{"formula": "zinc-blende ZnSe", "sg": "F-43m", "xc": "HSE06+D3", "formation enthalpy [eV/atom]": -0.83, "lab value": "formation enthalpy -164 kJ/mol (experimental value from handbooks)"}
{"formula": "CdCaO2", "sg": "Pnma", "xc": "r2SCAN", "net spin moment [Bohr magnetons per atom]": 0.00}